tetragonal PbSiGe2 (P-4m2) was studied in DFT-LDA, where its cell volume per atom equals 24.5 Å^3/atom.

Within DFT (PBE), orthorhombic SrMgMn2O5 (Pmmm) (remark: not the ground state) is found to have a density of states within about 0.2 eV of the Fermi energy of 0.114 states/eV per atom, a spin polarization P close to the Fermi level of 49.02 % and a largest on-site spin moment of 3.275 μ_B.

NaI (Fm-3m) was studied in DFT-LDA (remark: doubtful: it includes the strain energy of another functional's geometry), where its formation energy equals -1.54 eV atom⁻¹. Experiment gives NaI (Fm-3m) a formation enthalpy of -287.9 kJ/mol (298 K, thermochemical table).

orthorhombic Na2PtO3 (Fddd) (-3% biaxial strain parallel to (001)) was studied in WC, where its computed direct gap E_g,dir equals 1.594 eV.

orthorhombic ZrTaNbN3 (Amm2) was studied in DFT (PBEsol), where its density of states within about 0.4 eV of the Fermi energy equals 0.322 states/eV per atom.

cubic double perovskite Ba2CaMoO6 was studied in DFT (PBE) (remark: doubtful), where its static ε_r equals 54.4.

Within BLYP, tetragonal SnC3 (P-4m2) is found to have a Debye temperature derived from elastic moduli of 600.5 K.

Within DFT (PBE), Nb is found to have a B_0 of 171 GPa. Experimentally, Nb (Im-3m) has a bulk modulus of 171.8 GPa (single crystal, from measured elastic constants).